Calculated properties

r2SCAN predicts that NiSrF6 [R-3m] has a volume of 12.1 Å³ per atom. Measurements on it find a volume of 12.02 Å³/atom (diffraction).